DFT results

Tm2O3 in Ia-3 was studied in r2SCAN, where its shear modulus equals 75.0 GPa, its Young's modulus equals 196 GPa, its Poisson ratio equals 0.30, its calculated density equals 9.15 g/cc, its bulk modulus equals 166 GPa and its universal elastic anisotropy (A_U) equals 0.10. As measured, it has a shear modulus of 69.39 GPa (sonic resonance), a Young's modulus of 185 GPa (polycrystal, compiled measured moduli), a Poisson's ratio of 0.292 (293 K), a density of 8.9 g/cm³ and a bulk modulus of 130 GPa (293 K).
Within r2SCAN, SrMg₄Cu in Pmma is found to have a plasma frequency of 4.53 eV, a root-mean-square Fermi velocity of 6.41 ×10⁵ m/s, a product of resistivity and mean free path of 16.6 ×10⁻¹⁶ Ω m², a smallest intraband plasma frequency of 3.13 eV, a largest principal plasma frequency of 5.35 eV and a resistivity × MFP along the best axis of 12.4 ×10⁻¹⁶ Ω m².
SrBi2Mo4O16 in C2/c was studied in r2SCAN shifted to the HSE06 gap, where its long-wavelength refractive index equals 2.23, its high-frequency dielectric constant equals 4.99, its 589 nm refractive index equals 2.32, its Δn (long-wavelength limit) equals 0.038, its optical birefringence at 589 nm equals 0.050 and its reciprocal dispersive power equals 20.
SrBi₂HfO₆ in R3 was studied in r2SCAN, where its electron band mass equals 0.99 m₀.
La₇As₅Te in Cmcm was studied in r2SCAN+rVV10, where its closest La–As contact distance equals 2.92 angstrom and its closest La–Te contact distance equals 3.26 angstrom.
Within r2SCAN, Sr₄PtO₆ in R3̄c is found to have an electronic band gap at the r2SCAN level without SOC of 2.66 eV.
Li6Ru2O7 in P-1 was studied in r2SCAN, where its net spin moment equals 0.27 μB/atom.
Within r2SCAN+rVV10, C₈H₉N₃O in P1̄ is found to have a number of 2p electrons per nitrogen atom in filled states of 3.2 and a N 2p-band center vs. VBM (occupied states) of -5.18 eV.